First-principles data

GeBiSbTe4, sheet, +3% uniaxial strain along the shortest lattice vector
functional: r²SCAN
CBM effective mass: 0.15 m₀

trigonal Hf2TaS3Se3 (P3m1, #156)
functional: r²SCAN+rVV10
calculated electronic band gap: 0.00 eV

indium(II) sulfide, sheet
functional: GGA-PBEsol
EA: 4.49 eV

monoclinic copper dibromide (C2/m, #12), biaxially strained by -1.6% in the (001) plane
functional: r²SCAN+D3(BJ)
maximum first-shell bond length around bromine: 2.401 Å
strain perpendicular to the (001) plane: 1.228 %

ZrTiN2 (P3m1), -0.5% biaxial strain in the (0001) plane
functional: DFT-LDA
volume per atom: 10.3 Å3/atom

tetragonal HfSi4C3Ge2 (I-4m2, #119)
functional: GGA-PBEsol
ΔHf: 0.17 eV per atom

A15 Ti3Ir
functional: LAK
volume per atom: 16.1 Å3/atom
observed: volume 15.71 Å³/atom (diffraction)

trigonal WMoN2 (P-3m1, #164), (0001) plane strained biaxially by -1.5%, remaining dimensions unchanged
functional: GGA-PBE
density of states within about 0.2 eV of the Fermi energy: 0.439 states/eV per atom
mean Fermi speed: 7.400 10⁵ m/s
strain energy: 12.24 meV/atom
average in-plane normal stress (+ tensile, − compressive): -13.10 GPa

Ruddlesden-Popper Sr2HfO4 (I4/mmm), +1.6% biaxial strain in the (100) plane
functional: MACE-MPA-0 (machine-learned potential)
strain energy: 6.648 meV/atom
average in-plane normal stress (+ tensile, − compressive): 4.151 GPa

monoclinic hafnium titanate (Cm, #8), under uniaxial strain of +2% in the [010] direction
functional: HSE
calculated Eg^dir: 4.749 eV

rock-salt strontium monoxide (Fm-3m, #225)
functional: PET-OMat-S (machine-learned potential)
remark: without LO-TO splitting
highest Γ-point phonon frequency: 196 cm-1
observed: highest zone-centre phonon 227 cm⁻¹ (infrared dielectric response)

trigonal InGaN2 (P3m1, #156), (11-20) plane strained biaxially by +3%, remaining dimensions unchanged
functional: GGA-PBEsol
strain energy: 25.50 meV/atom
average in-plane normal stress (+ tensile, − compressive): 9.741 GPa